EAM (force field) run on Pt2AuPd5 (I4/mmm) finished: elastic constant C44 = 72.23 GPa, highest zone-centre vibration of the computed cell = 215.2 cm⁻¹, Poisson's ratio (Hill average) = 0.390, longitudinal speed of sound in a polycrystal = 4.366 km/s, transverse speed of sound in a polycrystal = 1.856 km/s, elastic Debye temperature = 253.7 K
SevenNet-0 (machine-learned potential) run on Pt4Si (P4/nmm) finished: elastic constant C44 = 50.06 GPa, Poisson's ratio (Hill average) = 0.406, longitudinal speed of sound in a polycrystal = 4.115 km/s, transverse speed of sound in a polycrystal = 1.634 km/s, elastic Debye temperature = 219.9 K
rVV10 run on Sr2SCl2 (C2/m) finished: elastic constant C44 = 9.40 GPa, Poisson's ratio (Hill average) = 0.278
PET-OMat-S (machine-learned potential) run on IrAl6Si2 (P-62m) finished: elastic constant C44 = 20.23 GPa, Poisson's ratio (Hill average) = 0.376, longitudinal speed of sound in a polycrystal = 5.272 km/s, transverse speed of sound in a polycrystal = 2.347 km/s, elastic Debye temperature = 311.6 K
PET-OMat-S (machine-learned potential) run on Rh4PdGa5 (P4/mmm) finished: elastic constant C44 = 60.31 GPa, Poisson's ratio (Hill average) = 0.357, longitudinal speed of sound in a polycrystal = 4.804 km/s, transverse speed of sound in a polycrystal = 2.265 km/s, elastic Debye temperature = 312.9 K
PBEsol run on Cs2MgCl4 (I4/mmm) finished: elastic constant C44 = 5.01 GPa, Poisson's ratio (Hill average) = 0.303, longitudinal speed of sound in a polycrystal = 3.159 km/s, transverse speed of sound in a polycrystal = 1.679 km/s, elastic Debye temperature = 178.8 K
MEAM (force field) run on TiCo8 (I4/mmm) finished: elastic constant C44 = 106.6 GPa, Poisson's ratio (Hill average) = 0.369, longitudinal speed of sound in a polycrystal = 5.628 km/s, transverse speed of sound in a polycrystal = 2.562 km/s, elastic Debye temperature = 382.8 K
r2SCAN run on Rb2Li2SeTe (P4mm) finished: elastic constant C44 = 8.21 GPa, Poisson's ratio (Hill average) = 0.268, longitudinal speed of sound in a polycrystal = 3.197 km/s, transverse speed of sound in a polycrystal = 1.800 km/s, elastic Debye temperature = 192.8 K
PET-OMat-S (machine-learned potential) run on Rh4Ni (I4/m) finished: elastic constant C44 = 158.4 GPa, Poisson's ratio (Hill average) = 0.277, longitudinal speed of sound in a polycrystal = 5.906 km/s, transverse speed of sound in a polycrystal = 3.280 km/s, elastic Debye temperature = 457.2 K
PET-OMAD-S (machine-learned potential) run on Cu4Ge (I4/m) finished: elastic constant C44 = 55.38 GPa, Poisson's ratio (Hill average) = 0.370, longitudinal speed of sound in a polycrystal = 4.473 km/s, transverse speed of sound in a polycrystal = 2.033 km/s, elastic Debye temperature = 297.8 K
vdW-DF3-opt1 run on AuCuSi (F-43m) finished: elastic constant C44 = 33.20 GPa, Poisson's ratio (Hill average) = 0.402, longitudinal speed of sound in a polycrystal = 4.086 km/s, transverse speed of sound in a polycrystal = 1.655 km/s, elastic Debye temperature = 222.5 K
PET-OMat-S (machine-learned potential) run on TaV2Fe3 (P4/mmm) finished: elastic constant C44 = 79.20 GPa, Poisson's ratio (Hill average) = 0.318, longitudinal speed of sound in a polycrystal = 5.781 km/s, transverse speed of sound in a polycrystal = 2.989 km/s, elastic Debye temperature = 428.3 K
MACE-MPA-0 (machine-learned potential) run on MgLaCuP2 (P3m1) finished: elastic constant C44 = 35.99 GPa, Poisson's ratio (Hill average) = 0.281, longitudinal speed of sound in a polycrystal = 5.205 km/s, transverse speed of sound in a polycrystal = 2.875 km/s, elastic Debye temperature = 348.1 K
PBEsol run on Fe3Ge (Pm-3m) finished: elastic constant C44 = 118.4 GPa, largest spin moment on one atom = 2.103 μB, Poisson's ratio (Hill average) = 0.342, longitudinal speed of sound in a polycrystal = 6.015 km/s, transverse speed of sound in a polycrystal = 2.945 km/s, elastic Debye temperature = 434.5 K; vs measured: ordered moment = 2.2 μB (for Fe, by magnetisation measurements)
EAM (force field) run on Mg2CuAl (P63/mmc) finished: elastic constant C44 = 22.08 GPa, Poisson's ratio (Hill average) = 0.403, longitudinal speed of sound in a polycrystal = 5.065 km/s, transverse speed of sound in a polycrystal = 2.038 km/s, elastic Debye temperature = 256.4 K
PBEsol run on AgHg2BSe4 (I-4) finished: elastic constant C44 = 23.72 GPa, Poisson's ratio (Hill average) = 0.368, longitudinal speed of sound in a polycrystal = 3.452 km/s, transverse speed of sound in a polycrystal = 1.579 km/s, elastic Debye temperature = 185.1 K
MACE-MPA-0 (machine-learned potential) run on Co5Pd3 (R3m) finished: elastic constant C44 = 64.93 GPa, Poisson's ratio (Hill average) = 0.312, longitudinal speed of sound in a polycrystal = 5.332 km/s, transverse speed of sound in a polycrystal = 2.787 km/s, elastic Debye temperature = 396.3 K
EAM (force field) run on TiCo4Ni4 (I4/mmm) finished: elastic constant C44 = 100.2 GPa, highest zone-centre vibration of the computed cell = 315.3 cm⁻¹, energy of mixing from TiNi8 and TiCo8 in the I4/mmm structure = 1.402 meV/atom, Poisson's ratio (Hill average) = 0.324, longitudinal speed of sound in a polycrystal = 5.542 km/s, transverse speed of sound in a polycrystal = 2.828 km/s
SevenNet-l3i5 (machine-learned potential) run on MgTi3O6 (R-3) finished: elastic constant C44 = 40.09 GPa, Poisson's ratio (Hill average) = 0.303, longitudinal speed of sound in a polycrystal = 7.123 km/s, transverse speed of sound in a polycrystal = 3.789 km/s, elastic Debye temperature = 565.4 K
PET-OMat-S (machine-learned potential) run on Ti2CoZn (P4/mmm) finished: elastic constant C44 = 35.02 GPa, Poisson's ratio (Hill average) = 0.382, longitudinal speed of sound in a polycrystal = 5.307 km/s, transverse speed of sound in a polycrystal = 2.319 km/s, elastic Debye temperature = 320.8 K
PET-OMat-S (machine-learned potential) run on NiAu2Sb6 (P-31m) finished: elastic constant C44 = 38.83 GPa, Poisson's ratio (Hill average) = 0.331, longitudinal speed of sound in a polycrystal = 3.557 km/s, transverse speed of sound in a polycrystal = 1.788 km/s, elastic Debye temperature = 203.6 K
PET-OMat-S (machine-learned potential) run on W7Ni6 (R-3m) finished: elastic constant C44 = 86.83 GPa, Poisson's ratio (Hill average) = 0.339, longitudinal speed of sound in a polycrystal = 4.936 km/s, transverse speed of sound in a polycrystal = 2.437 km/s, elastic Debye temperature = 342.5 K
PET-MAD-S 1.6 (machine-learned potential) run on MgHg3S3Se (R3m) finished: elastic constant C44 = 13.47 GPa, Poisson's ratio (Hill average) = 0.374, longitudinal speed of sound in a polycrystal = 3.362 km/s, transverse speed of sound in a polycrystal = 1.507 km/s, elastic Debye temperature = 170.5 K
r2SCAN run on ScIrCoGa (F-43m) finished: elastic constant C44 = 105.6 GPa, Poisson's ratio (Hill average) = 0.285, longitudinal speed of sound in a polycrystal = 5.366 km/s, transverse speed of sound in a polycrystal = 2.941 km/s, elastic Debye temperature = 403.9 K